[PBE] CNTi2 in P4/mmm, No. 123: volume = 9.9 Å3/atom
[PBEsol] GeSb4Se8Sn in Cm, No. 8, +3% biaxial strain in (010), no Poisson relaxation: strain energy Es = 9.117 meV atom⁻¹, average in-plane stress (tensile positive) = 1.647 GPa
[r2SCAN] face-centered cubic Pt: volume = 15.3 Å3/atom; vs measured: volume 15.09 Å³/atom (diffraction)
[PBE] CoMgSn4 in I4/mcm, No. 140: magnetic moment = 0.00 μB/atom
[rev-vdW-DF2] Cl5O4Re2 in P1, No. 1 (remark: doubtful): mh* (harmonic average over directions) = 6.303 mₑ
[HSE06] Ba2O6TiV in P4/mmm, No. 123, +3% uniaxial strain parallel to [001]: calculated VBM–CBM gap = 0.00 eV
[PBE+U] AlMg2NiO5 in Ima2, No. 46: magnetic moment = 0.11 μB/atom
[PET-OMat-S (machine-learned potential)] zinc blende SZn, -0.5% isotropic strain within the (111) plane: volume = 20.1 Å3/atom; vs measured: unstrained SZn (F-43m): volume 20.51 Å³/atom (diffraction)
[PBEsol] LiNb2AgO6 in R32, +1% uniaxial strain along [0001]: strain energy Es = 0.547 meV atom⁻¹, uniaxial normal stress (compression negative) = 1.771 GPa
[GW (G0W0@PBE)] ScGaN2 in R-3m: calculated lowest direct bandgap = 4.019 eV
[PBE] GeHfO3 in Amm2, No. 38: first-shell O bond distance (max.) = 2.075 angstrom
[PET-OMAD-S (machine-learned potential)] Ga4AsPN2 in P-42m: Voigt–Reuss–Hill shear modulus = 66.76 GPa, Young's modulus (Voigt–Reuss–Hill average) = 166.7 GPa, elastic stiffness c11 = 177.7 GPa, elastic stiffness c12 = 87.05 GPa, elastic stiffness c13 = 72.40 GPa, elastic stiffness c33 = 175.1 GPa
[PBE] Al2LaLuO6 in P4/mmm, No. 123: mass density = 7.284 g/cm³, average nearest-neighbor distance = 2.018 angstrom, cell parameter a = 3.754 angstrom, lattice parameter c = 7.503 angstrom, mean distance between the lutetium site and the 12 closest atoms = 2.624 angstrom
[PBE] Ge2SiSn in Pm, No. 6, Pm ordering, 56% unlike pairs: cell parameter a = 7.246 angstrom, b-axis length = 4.167 angstrom, lattice parameter c = 10.19 angstrom, mass density = 4.726 g/cm³, average nearest-neighbor distance = 2.492 angstrom, β angle of the conventional unit cell = 90.13 degrees
[PBE+D3(BJ)] S3TeW2 in Imm2, No. 44, -0.8% isotropic strain within the (010) plane: cell parameter a = 3.208 angstrom, b-axis length = 25.90 angstrom, lattice parameter c = 5.515 angstrom, mass density = 8.571 g/cm³, average nearest-neighbor distance = 2.453 angstrom, distance from sulfur to the closest atom in its first coordination shell = 2.389 angstrom
[r2SCAN] CdSe2Sn, two-dimensional structure (remark: doubtful): CBM depth below vacuum = 3.95 eV